DFT results

BeAg2SnS4 (space group I-4, no. 82) by DFT-PBEsol -> E_f -0.46 eV atom⁻¹
Mg2RuGa (space group P6_3/mmc, no. 194), Ag_Ru center, 1 of 8 replaced by DFT-PBEsol -> density of states within about 0.4 eV of the Fermi energy 0.544 states/eV per atom
TaSn3SSe7 (space group Pm, no. 6) by r2SCAN+rVV10 -> density of states within about 0.4 eV of the Fermi energy 0.185 states/eV per atom
Ca2Ni4AlSi3 (space group C222, no. 21), Sb_Si center (4-fold site), 1 of 9 replaced by DFT (LDA) (remark: doubtful: it includes the strain energy of another functional's geometry) -> energy of substitution 0.65 eV
MnFe2Pd3Ni3 (space group R32) by AM05 -> computed VBM–CBM gap 0.00 eV
Be6NiZn (11-20) (space group R-3m, no. 166), 3.7 Å thick by DFT-r2SCAN -> density of states within about 0.2 eV of the Fermi energy 0.333 states/eV per atom
rock-salt CdO by DFT-PBEsol -> reflectance R at λ = 589 nm 22.91 %, 589 nm refractive index 2.702, k (589 nm) 0.561, k (193 nm) 1.566; vs experiment: refractive index 2.49 (at 670.8 nm, 298 K)
Pd2AuSi4 (11-20) (space group R-3m, no. 166), 9.7 Å thick by PET-OMAD-S (machine-learned potential) -> surface energy per unit area 1.00 J/m2
Na2TlPS4 (space group I-42m), (100) surface, 7.0 Å film by PET-OMat-S (machine-learned potential) -> surface energy per unit area 0.21 J/m2
ordered Hf0.25Ti0.75O2 (space group Immm, no. 71) by AM05 -> computed largest spacing between adjacent energy levels near the Fermi level 1.960 eV, computed E_gap (HOMO-LUMO) 1.960 eV
Nb2CN (space group Cmc21), neutral C-on-N antisite, 32-atom cell, from the pure elements by DFT-r2SCAN -> formation energy 2.28 eV
Rb6Ag3Cr3SeCl17 (space group P1, no. 1) by PBEsol+U -> highest spin moment of any atom 3.088 μ_B
Ti2CuH2 (space group I4/mmm, no. 139) by OFR2 -> density of states within about 0.2 eV of the Fermi energy 0.648 states/eV per atom
Ba2SrFeO6 (space group I4/m) by DFT-PBEsol -> density of states within about 0.4 eV of the Fermi energy 0.532 states/eV per atom, spin polarisation near the Fermi level -47.80 %, highest spin moment of any atom 2.236 μ_B
Nb8Ni (space group I4/mmm, no. 139) by PET-OMat-S (machine-learned potential) -> bulk modulus B 179 GPa
TiSn2Pt2Se10, neutral V_Se center (next to 1 Pt and 2 Sn) in a sheet, relative to the pure elements, supercell of 30 atoms by MACE-MPA-0 (machine-learned potential) -> formation energy 1.05 eV
Ti2InN MAX phase, Hf_Ti center, 1 of 16 replaced by DFT-r2SCAN -> a 3.082 Å, c-axis lattice parameter 14.08 Å, avg. dopant–NN distance (3 neighbors) 2.182 Å, relative change in volume per atom 1.183 %
TiAu (space group P4/mmm, no. 123), Ta_Ti center, 1 of 16 replaced by BEEF-vdW -> density of states within about 0.4 eV of the Fermi energy 1.220 states/eV per atom
GaAl5P3Sb3 (space group Pmm2) by LAK -> reciprocal of the direction-averaged inverse hole effective mass 0.270 m0
V3Mo5N8 (space group P-6m2, no. 187) by DFT-PBEsol -> stiffness matrix element C33 813.0 GPa, stiffness matrix element C44 253.6 GPa, ν_VRH 0.231
LaPdGe2 (001) (space group Cmcm, no. 63), 8.8 Å thick by DFT-r2SCAN -> surface energy per unit area 0.97 J/m2
In3Ga3P4Sb2 (space group P1, no. 1), neutral V_Ga center (next to 1 In, 1 P and 2 Sb), relative to the pure elements, supercell of 36 atoms by DFT-PBEsol -> formation energy 1.62 eV
Hf6VAs2 (10-10) (space group P-62m, no. 189), 6.4 Å thick by DFT-r2SCAN -> surface energy per unit area 1.63 J/m2
Zr2TaSe6 (space group C2/m, no. 12) by SevenNet-l3i5 (machine-learned potential) (remark: doubtful: it includes the strain energy of another functional's geometry) -> E_f -1.12 eV atom⁻¹
KNa2ScBr6 (space group R3, no. 146), neutral V_Br center (next to 1 Sc), 40-atom supercell by rSCAN -> total magnetization of the cell 1 μ_B, highest spin moment of any atom 0.399 μ_B
La3Te2S (space group P-3m1, no. 164), neutral V_La center (next to 6 Te), 24-atom supercell by DFT-r2SCAN -> density of states within about 0.4 eV of the Fermi energy 0.513 states/eV per atom
Ti3Ta3GeSi2 (space group P-62m) by HISS+SOC -> cell volume per atom 15.6 A^3/atom
Ag2WSe4, Ta_W center in a sheet, 1 of 4 replaced by DFT-HSE06 -> work function Φ 5.82 eV
Sc2Zn3Al (space group P6_3/mmc, no. 194) by MACE-MPA-0 (machine-learned potential) -> cell volume per atom 17.0 A^3/atom
Zr8N2O (space group C2/m, no. 12) by MACE-MPA-0 (machine-learned potential) -> isotropic shear modulus μ (Hill approximation) 64.19 GPa, aggregate Young's modulus Y (VRH) 166.5 GPa, ν_VRH 0.297, polycrystalline longitudinal sound velocity 5.788 km s⁻¹, transverse acoustic velocity v_T in polycrystalline form 3.111 km s⁻¹, θ_D from the mean sound velocity 397.5 K
ZrW2 (space group P63/mmc) by r2SCAN+SOC -> cell volume per atom 18.5 A^3/atom; vs experiment: ZrW2 (Fd-3m): volume 18.36 Å³/atom (diffraction)
Na3GaH6 (space group Fm-3m, no. 225) by HSE12s -> computed VBM–CBM gap 1.86 eV